DFT results

When the (100) surface of Mn3Al2B2 [Cmmm] (5.7 Å film) is calculated with DFT-HSE06 (remark: doubtful: the cells may differ in a second way, such as a distortion that only some of them made, so their differences needn't come from the stated change), the maximum local spin moment is 4.001 μB.
We ran DFT-HSE06 on Ba3Hf2O9V [P-3m1] and found that its maximum local spin moment is 0.870 μB.
When CrFeGeRu [R3m] is calculated with DFT-r2SCAN (remark: doubtful), the maximum local spin moment is 2.308 μB.
We ran HSE12s on the (110) surface of GdCrO4 [I41/amd] (5.1 Å film) and found that its maximum local spin moment is 6.943 μB.
We ran TASK on Ba5Cr5O14 [P-3m1] (remark: not the ground state) and found that its maximum local spin moment is 2.914 μB. Experiment gives Ba5Cr5O14 (P-3m1) an ordered moment of 0.9 μB (5-layer polytype, for Cr, 5 K, neutron powder diffraction).
When Cu2NiO5Si [C2/m] is calculated with DFT-r2SCAN, the maximum local spin moment is 1.699 μB.
We ran HSE12s on MgMnSTe [Pmc21] and found that its maximum local spin moment is 4.593 μB.
We ran DFT-r2SCAN on an isolated sheet of ClFeO4W [P4/nmm] (1-layer slab) (remark: not the ground state) and found that its maximum local spin moment is 4.045 μB.
When BaFe2H6 [P6/mmm] is calculated with HISS, the maximum local spin moment is 2.683 μB.
We ran DFT-HSE06 on Ni substituting for Ca in CaCu2O3 [Pmmn] (1 in 8) and found that its maximum local spin moment is 1.735 μB.
When TbC3O6H3 [R3m] is calculated with DFT-HSE06, the maximum local spin moment is 5.947 μB. Experimentally, it has an ordered moment of 8.86 μB (for Tb, 1.5 K, neutron powder diffraction in a 3 T field).
We ran DFT-r2SCAN on Cl3KMn [P-1] and found that its maximum local spin moment is 4.380 μB. Measurements on Cl3KMn (β, Pnma) find an ordered moment of 3.78 μB (for Mn, spiral magnetic structure).